* La$_{2}$PI$_{2}$ (P$\bar{3}$m1): LDA (VWN) density of states within about 0.2 eV of the Fermi level 0.366 states/eV per atom
* HfSnS$_{2}$Se$_{2}$ (P2/m), atomically thin sheet, 1-layer slab: r²SCAN+rVV10 (remark: doubtful: it includes the strain energy of another functional's geometry) formation energy -1.01 eV/atom
* ordered Ge$_{0.5}$Sn$_{0.5}$S$_{0.5}$Te$_{0.5}$ (R3m), P substitutional on S (P$_{S}$), sublattice concentration 1/7: PW91 (remark: doubtful: it includes the strain energy of another functional's geometry) substitution energy 1.02 eV
* PtPd$_{3}$SiGe$_{3}$ (Pm), neutral Si vacancy (V$_{Si}$), 32-atom supercell: PBE density of states within about 0.4 eV of the Fermi level 0.288 states/eV per atom
* ordered In$_{0.5}$Ga$_{0.5}$Te (Pm), atomically thin sheet, number of layers: 2: PBE+D3(BJ) hole mass (harmonic mean over directions) 1.077 m_e
* Nb$_{3}$VC$_{2}$ (P3m1), (11$\bar{2}$0) facet, 4.6 Å slab: PBE work function 3.45 eV
* 4H-zinc monosulfide (P6$_{3}$mc): PBE formation energy -0.82 eV/atom [lab value: ZnS (F-43m): formation enthalpy = -206 kJ/mol (298 K, thermochemical tables)]
* actinium mononitride (P6$_{3}$mc), C substitutional on N (C$_{N}$), sublattice concentration 1/24: r²SCAN+D3(BJ) (remark: doubtful: it includes the strain energy of another functional's geometry) substitution energy 3.76 eV